DFT results

potassium hexafluoroplumbate(IV) [P$\bar{3}$m1] / PBEsol / formation energy: -2.40 eV per atom
LiTiRhPb [F$\bar{4}$3m] / DD-RSH-CAM / calculated band gap: 1.23 eV
Cd$_3$HgTe$_4$ [R3m], under uniaxial strain of +2.25% in the [1$\bar{1}$00] direction / PBEsol+D3(BJ) / ΔE vs. the undeformed cell: 1.906 meV atom⁻¹ / axial stress under uniaxial loading (tensile positive): 0.857 GPa
Ga2NP [Pmc21], on the lattice of Al2NP / M06-HF / calculated minimum vertical band gap: 6.521 eV
Y$_3$Co$_2$Ga [P4/mmm] / PBEsol+SOC / calculated band gap: 0.00 eV
Li2LaAlO4 [I-42m] / RPA@r²SCAN / formation energy: -3.01 eV per atom
NaLiRaSnSe4 [I-4] / PET-MAD-S 1.6 (machine-learned potential) / G$_H$: 13.83 GPa / aggregate Young's modulus Y (VRH): 35.88 GPa / maximum zone-centre vibrational frequency of the computational cell: 305.6 1/cm / mixing energy relative to Li$_2$RaSnSe$_4$ and Na$_2$RaSnSe$_4$ in the I$\bar{4}$2m structure: -8.523 meV atom⁻¹ / Poisson's ratio (Hill): 0.297 / longitudinal acoustic velocity (polycrystalline average): 3.162 km/s
KMg$_2$Cd$_2$Sb$_3$ [R$\bar{3}$m] / LDA (remark: doubtful: the gap is so narrow that the bands may be inverted) / conduction-band effective mass: 0.10 m_0
TiNbMoAl [P4mm] / optB88-vdW / average DOS within approximately ±0.4 eV of the Fermi level: 0.569 states/eV per atom
V3Mo3Al2C4 [P-3m1] / HSE06 / V/N: 11.4 Å^3/atom
LaZnAs [P6$_3$/mmc] / PBEsol / bulk modulus B: 79 GPa
diindium selenide [P$\bar{3}$m1] / MACE-MPA-0 (machine-learned potential) / formation energy: -0.32 eV per atom
tetragonal PbTiO3 [P4mm] / r²SCANh / V/N: 13.0 Å^3/atom [observed: volume = 12.63 Å³/atom (diffraction)]
hexagonal close-packed nickel / r²SCAN+SOC / average DOS within approximately ±0.2 eV of the Fermi level: 1.501 states/eV per atom / highest spin moment of any atom: 0.695 μB / maximum absolute local orbital moment: 0.049 μB [observed: Ni (Fm-3m): ordered moment = 0.62 μB (for Ni, neutron scattering)]
LaGe2TaO8 [I-4] / PBEsol / static dielectric constant: 37.9
IrPtGe [F$\bar{4}$3m] / PET-OMat-S (machine-learned potential) / V/N: 16.4 Å^3/atom